crystal; space group; method; result; experiment
monoclinic MnTa₂P₆O₂₁; P2₁/c; r2SCAN+U; site moments (Mn) 4.25 μB; -
Cs3TiF7; P4/mbm; r2SCAN; volume 20.3 Å³/atom; volume 20.60 Å³/atom (diffraction)
rhombohedral Ga₂TlCsBr₈; R-3; r2SCAN + spin-orbit coupling; "valence spin splitting 0.00 meV; valence spin splitting coefficient α 0.00 eV Å; conduction spin splitting 0.00 meV; conduction spin splitting coefficient α 0.00 eV Å"; -
monoclinic VKRb₂Cl₆; C2/m; r2SCAN+U+rVV10; mean electron effective mass 14.00 m_e; -